Calculated properties

| Formula | Space group | Method | Cell volume per atom [Å³ per atom] | experiment |
|---|---|---|---|---|
| ordered Rb$_{1.5}$K$_{0.5}$O | P2$_1$/m | DFT (r2SCAN) | 23.3 | - |
| Sr₃IrI₃ | I4₁32 | r2SCAN+rVV10 | 36.7 | - |
| MnTa2O5F2 | C2/c | r2SCAN+U | 12.4 | - |
| Nb$_5$NiAuGa | Fmmm | DFT (r2SCAN) | 16.7 | - |
| Fe$_3$O$_3$(OH)$_2$ | P2$_1$/m | r2SCAN+U | 9.6 | - |
| Rb$_2$PtS$_2$ | Immm | DFT-PBE | 27.2 | volume = 26.33 Å³/atom (diffraction) |
| Sc$_2$CH$_2$ | P$\bar{3}$m1 | r2SCAN+rVV10 | 10.7 | - |
| Cs$_2$Sn$_2$O$_3$ | I2$_1$3 | r2SCAN+rVV10 | 25.2 | Cs2Sn2O3 (Pnma): volume = 26.63 Å³/atom (diffraction) |
| SbPS$_2$ | C2/c | r2SCAN+D4 | 26.2 | - |
| RbAcS$_2$ | R$\bar{3}$m | r2SCAN+rVV10 | 32.5 | - |
| BaGa2SiS6 | P1 | r2SCAN+rVV10 | 22.7 | - |
| LiCrGe$_2$O$_6$ | C2/c | r2SCAN+U | 11.2 | LiCrGe2O6 (P21/c): volume = 10.79 Å³/atom (295 K, diffraction) |
| AgAuSe | Fddd | r2SCAN+rVV10 | 22.5 | - |
| Hg$_2$WO$_4$ | C2/c | r2SCAN+D4 | 16.1 | - |
| V$_4$Ni$_7$Sb$_4$ | P$\bar{4}$2m | DFT (r2SCAN) | 14.4 | - |
| HfCo$_6$Ga$_6$ | Immm | DFT (r2SCAN) | 13.3 | - |
| ScTeBr | Pmmn | r2SCAN+D4 | 30.7 | - |
| VB3 | R-3m | DFT-PBE | 7.8 | - |
| ScAuSi | P$\bar{6}$m2 | r2SCAN+rVV10 | 17.5 | volume = 17.42 Å³/atom (diffraction) |
| KZnBi | P6$_3$/mmc | DFT (r2SCAN) | 33.6 | - |
| NaAuH$_2$ | R$\bar{3}$m | DFT (r2SCAN) | 14.4 | - |
| KFe$_2$SbO$_5$ | P2/c | r2SCAN+U | 15.1 | - |
| Lu$_4$Rh$_7$Ge$_6$ | Im$\bar{3}$m | DFT (r2SCAN) | 16.6 | volume = 16.48 Å³/atom (diffraction) |
| Ba$_2$CoSbO$_6$ | P$\bar{6}$m2 | r2SCAN+U | 13.7 | - |